Simulation summary

1. CuSc<sub>5</sub>S<sub>8</sub> (F-43m): r2SCAN highest phonon frequency 406 cm-1, highest longitudinal phonon frequency at gamma 406 cm-1, mean phonon frequency 221 cm-1, Debye temperature of the mean phonon frequency 423 K, widest phonon gap 13 cm-1, zero point energy 41.0 meV/atom
2. V<sub>8</sub>N (P4<sub>2</sub>/mnm): r2SCAN highest phonon frequency 722 cm-1, mean phonon frequency 273 cm-1, Debye temperature of the mean phonon frequency 523 K, widest phonon gap 166 cm-1, zero point energy 50.7 meV/atom, isochoric specific heat at 298 K 0.455 J/(g K)
3. TlCoPaS<sub>3</sub> (Cmcm): r2SCAN (remark: may be too low, without LO-TO splitting) highest phonon frequency 319 cm-1
4. MgFeSiO<sub>4</sub> olivine: r2SCAN+U highest phonon frequency 1050 cm-1, highest longitudinal phonon frequency at gamma 1050 cm-1, mean phonon frequency 440 cm-1, Debye temperature of the mean phonon frequency 845 K, widest phonon gap 196 cm-1, zero point energy 81.9 meV/atom [experimental value: Debye temperature = 800 K (olivine (α), 350 to 700 K, calorimetric, mean over 350-700 K, from heat capacity)]
5. BaSnS2 (P21/c): r2SCAN+rVV10 highest phonon frequency 309 cm-1, highest longitudinal phonon frequency at gamma 309 cm-1, mean phonon frequency 149 cm-1, Debye temperature of the mean phonon frequency 286 K, widest phonon gap 35 cm-1, zero point energy 27.8 meV/atom [experimental value: Debye temperature = 198 K (monoclinic, powder, calorimetric, heat capacity)]
6. TlV<sub>3</sub>O<sub>6</sub>(SeO<sub>3</sub>)<sub>2</sub> (P6<sub>3</sub>): r2SCAN+rVV10 highest phonon frequency 976 cm-1, highest longitudinal phonon frequency at gamma 973 cm-1, mean phonon frequency 392 cm-1, Debye temperature of the mean phonon frequency 751 K, widest phonon gap 117 cm-1, zero point energy 72.8 meV/atom
7. ReAlGe (I4mm): r2SCAN (remark: may be too low, without LO-TO splitting) highest phonon frequency 414 cm-1
8. CsBrF4 (Immm): r2SCAN highest phonon frequency 567 cm-1, highest longitudinal phonon frequency at gamma 567 cm-1, mean phonon frequency 200 cm-1, Debye temperature of the mean phonon frequency 384 K, widest phonon gap 87 cm-1, zero point energy 37.2 meV/atom
9. tetragonal LiInO<sub>2</sub>: r2SCAN highest phonon frequency 672 cm-1, highest longitudinal phonon frequency at gamma 672 cm-1, mean phonon frequency 310 cm-1, Debye temperature of the mean phonon frequency 595 K, widest phonon gap 0 cm-1, zero point energy 57.7 meV/atom
10. KH<sub>2</sub>PO<sub>2</sub> (C2/c): r2SCAN highest phonon frequency 2376 cm-1, highest longitudinal phonon frequency at gamma 2376 cm-1, mean phonon frequency 695 cm-1, Debye temperature of the mean phonon frequency 1333 K, widest phonon gap 1092 cm-1, zero point energy 129.2 meV/atom
11. HgZnO<sub>2</sub> (Pna2<sub>1</sub>): r2SCAN highest phonon frequency 693 cm-1, highest longitudinal phonon frequency at gamma 693 cm-1, mean phonon frequency 268 cm-1, Debye temperature of the mean phonon frequency 515 K, widest phonon gap 161 cm-1, zero point energy 49.9 meV/atom
12. MnGaSe<sub>3</sub> (Cmc2<sub>1</sub>): r2SCAN+rVV10 highest phonon frequency 277 cm-1, mean phonon frequency 153 cm-1, Debye temperature of the mean phonon frequency 294 K, widest phonon gap 17 cm-1, zero point energy 28.5 meV/atom, isochoric specific heat at 298 K 0.327 J/(g K)
13. CaNbSi2O7 (C2): r2SCAN highest phonon frequency 1087 cm-1, highest longitudinal phonon frequency at gamma 1087 cm-1, mean phonon frequency 461 cm-1, Debye temperature of the mean phonon frequency 883 K, widest phonon gap 116 cm-1, zero point energy 85.6 meV/atom
14. K<sub>4</sub>HgSb<sub>2</sub> (R-3m): r2SCAN+rVV10 highest phonon frequency 203 cm-1, highest longitudinal phonon frequency at gamma 203 cm-1, mean phonon frequency 87 cm-1, Debye temperature of the mean phonon frequency 168 K, widest phonon gap 32 cm-1, zero point energy 16.2 meV/atom
15. Ba<sub>2</sub>V<sub>2</sub>O<sub>7</sub> (P-1): r2SCAN highest phonon frequency 974 cm-1, highest longitudinal phonon frequency at gamma 974 cm-1, mean phonon frequency 352 cm-1, Debye temperature of the mean phonon frequency 676 K, widest phonon gap 53 cm-1, zero point energy 65.5 meV/atom
16. SrZnO<sub>2</sub> (P3<sub>1</sub>21): r2SCAN highest phonon frequency 646 cm-1, highest longitudinal phonon frequency at gamma 645 cm-1, mean phonon frequency 267 cm-1, Debye temperature of the mean phonon frequency 512 K, widest phonon gap 119 cm-1, zero point energy 49.7 meV/atom